{"compound": "orthorhombic NiGe", "space_group": "Pnma", "method": "HSEsol", "volume per atom [Å³/atom]": 12.8, "expt.": "volume 13.40 Å³/atom (diffraction)"}
{"compound": "Sn2PtS3Se3", "space_group": "P3m1", "method": "rVV10", "volume per atom [Å³/atom]": 23.6}
{"compound": "LaHg3Al", "space_group": "I4mm", "method": "PBEsol", "volume per atom [Å³/atom]": 23.4}
{"compound": "Ag3Cu", "space_group": "P63/mmc", "method": "r²SCAN", "volume per atom [Å³/atom]": 15.9}
{"compound": "Mo2InGaO8", "space_group": "Imm2", "method": "r2SCAN+rVV10", "volume per atom [Å³/atom]": 11.2}
{"compound": "Y3Ga2InN6", "space_group": "C2/m", "method": "r2SCAN0", "volume per atom [Å³/atom]": 12.6}
{"compound": "ScGaAl2N4", "space_group": "Cmmm", "system": "+1% biaxial strain in the (100) plane", "method": "mBEEF", "volume per atom [Å³/atom]": 9.5}
{"compound": "Cd2Hg2SeTe3", "space_group": "R3m", "method": "HSE06", "volume per atom [Å³/atom]": 33.8}
{"compound": "Sn2O3", "space_group": "P21/c", "system": "-1.5% biaxial strain in the (001) plane", "method": "PBEsol", "volume per atom [Å³/atom]": 13.7}
{"compound": "Ca4BiSe2I", "space_group": "I4/mmm", "method": "LDA", "volume per atom [Å³/atom]": 28.3}
{"compound": "ordered Sn0.5Ge0.25Si0.25", "space_group": "Pmm2", "method": "SevenNet-0 (machine-learned potential)", "remark": "doubtful: it relaxed to a cell whose proportions differ from the given one's by over 8%", "volume per atom [Å³/atom]": 28.3}
{"compound": "Nb3Ti2Mo", "space_group": "Amm2", "method": "PBEsol", "volume per atom [Å³/atom]": 16.7}